PBEsol predicts that Sr2InRh3O8 (space group R3m) (remark: doubtful) has an average electronic part of the relative permittivity of 6.287 and a long-wavelength refractive index n∞ averaged over polarisation directions of 2.507.
r2SCAN+D3(BJ)-ATM gives monoclinic sodium lithium strontium oxide (Na3LiSr2O4) (space group No. 8) ((100) in-plane biaxial strain of +2%) an average electronic part of the relative permittivity of 3.116 and a long-wavelength refractive index n∞ averaged over polarisation directions of 1.765.
r2SCAN+D4 gives rhombohedral KAlSbH (space group No. 160) an average electronic part of the relative permittivity of 6.072, a long-wavelength refractive index n∞ averaged over polarisation directions of 2.464 and a refractive index difference ne − no of -0.625.
r2SCAN+D3(BJ)-ATM gives triclinic Li2Ca2Br3Cl3 (space group No. 1) an average electronic part of the relative permittivity of 2.883 and a long-wavelength refractive index n∞ averaged over polarisation directions of 1.698.
r2SCAN gives monoclinic dibismuth tetroxide (BiO2) (space group No. 15) an average electronic part of the relative permittivity of 6.285 and a long-wavelength refractive index n∞ averaged over polarisation directions of 2.507.
PBEsol predicts that monoclinic Mg2PbGeP2As2 (space group No. 5) (remark: doubtful) has an average electronic part of the relative permittivity of 13.25 and a long-wavelength refractive index n∞ averaged over polarisation directions of 3.640.
SOGGA11 gives monoclinic Sr6STeSe4 (space group No. 12) an average electronic part of the relative permittivity of 5.354 and a long-wavelength refractive index n∞ averaged over polarisation directions of 2.314.
PBEsol gives trigonal HfTi3Ge2C6 (space group No. 156) (remark: doubtful) an average electronic part of the relative permittivity of 16.62, an average lattice thermal conductivity at 300 K of 40.04 W/mK, a κL (⊥ c, 300 K) of 56.47 W/mK, a κL,c(300 K) of 7.168 W/mK, a lattice thermal conductivity (κxx + κyy + κzz)/3 at 300 K with one isotope per element of 48.05 W/mK and a long-wavelength refractive index n∞ averaged over polarisation directions of 4.077.
PBEsol gives CaZn4SeTe4 (space group Imm2) (remark: doubtful) an average electronic part of the relative permittivity of 7.842 and a long-wavelength refractive index n∞ averaged over polarisation directions of 2.800.
PBEsol gives tetragonal AgCuScAlS4 (space group No. 82) an average electronic part of the relative permittivity of 7.343 and a long-wavelength refractive index n∞ averaged over polarisation directions of 2.710.
PBEsol gives monoclinic barium calcium oxide (BaCaO4) (space group No. 12) an average electronic part of the relative permittivity of 3.704 and a long-wavelength refractive index n∞ averaged over polarisation directions of 1.925.
PBEsol gives tetragonal silver cadmium indium sulfide (AgCd2InS4) (space group No. 121) (remark: doubtful) an average electronic part of the relative permittivity of 7.458, an average lattice thermal conductivity at 300 K of 3.941 W/mK, a κL (⊥ c, 300 K) of 3.859 W/mK, a κL,c(300 K) of 4.105 W/mK, a lattice thermal conductivity (κxx + κyy + κzz)/3 at 300 K with one isotope per element of 3.974 W/mK and a long-wavelength refractive index n∞ averaged over polarisation directions of 2.731.
PBEsol predicts that monoclinic Mg2Zn2Se3S (space group No. 5) has an average electronic part of the relative permittivity of 5.680 and a long-wavelength refractive index n∞ averaged over polarisation directions of 2.383.
r2SCAN+D3(BJ) predicts that orthorhombic CdHOF (space group No. 31) has an average electronic part of the relative permittivity of 2.889 and a long-wavelength refractive index n∞ averaged over polarisation directions of 1.700.
PBEsol predicts that rhombohedral sodium indium iodide (Na3InI6) (space group No. 148) has an average electronic part of the relative permittivity of 4.337 and a long-wavelength refractive index n∞ averaged over polarisation directions of 2.083.
PBEsol predicts that monoclinic sodium gallium bromide (NaGaBr3) (space group No. 12) has an average electronic part of the relative permittivity of 3.040 and a long-wavelength refractive index n∞ averaged over polarisation directions of 1.744.
r2SCAN predicts that monoclinic Li4Sr3SnPbN6 (space group No. 8) has an average electronic part of the relative permittivity of 5.903 and a long-wavelength refractive index n∞ averaged over polarisation directions of 2.430.
r2SCAN+D4 predicts that SiO2 (space group C2) (+0.75% uniaxial strain along [100]) has an average electronic part of the relative permittivity of 1.975 and a long-wavelength refractive index n∞ averaged over polarisation directions of 1.405. When unstrained SiO2 (amorphous) is measured, the electronic permittivity is 2.25. When unstrained SiO2 (α-quartz, P3121) is measured, the refractive index is 1.5442 (at 589.2 nm).
r2SCAN+D4 gives tetragonal magnesium selenate (MgSeO4) (space group No. 82) ((001) in-plane biaxial strain of -0.75%) an average electronic part of the relative permittivity of 2.117, a long-wavelength refractive index n∞ averaged over polarisation directions of 1.455 and a refractive index difference ne − no of 0.006.
LDA gives BaPbBO3Br (space group P3) (+2.4% biaxial strain in the (0001) plane) an average electronic part of the relative permittivity of 3.361, a long-wavelength refractive index n∞ averaged over polarisation directions of 1.833 and a refractive index difference ne − no of -0.043.
LDA gives cubic barium osmium hydride (Ba2OsH6) (space group No. 225) an average electronic part of the relative permittivity of 4.747, a long-wavelength refractive index n∞ averaged over polarisation directions of 2.179 and a refractive index difference ne − no of 0.000.
PBEsol predicts that monoclinic yttrium scandium aluminum oxide (Y2ScAlO6) (space group No. 12) has an average electronic part of the relative permittivity of 4.548 and a long-wavelength refractive index n∞ averaged over polarisation directions of 2.132.
r2SCAN gives Mg2GeO4 (space group P-3m1) an average electronic part of the relative permittivity of 2.974, a long-wavelength refractive index n∞ averaged over polarisation directions of 1.725 and a refractive index difference ne − no of 0.063. In the lab, Mg2GeO4 (Fd-3m) shows a refractive index of 1.769 (powder, at 589 nm, grain immersion in white light).
PBEsol gives Ga2SiTe (space group I-42d) (remark: doubtful) an average electronic part of the relative permittivity of 14.55 and a long-wavelength refractive index n∞ averaged over polarisation directions of 3.815.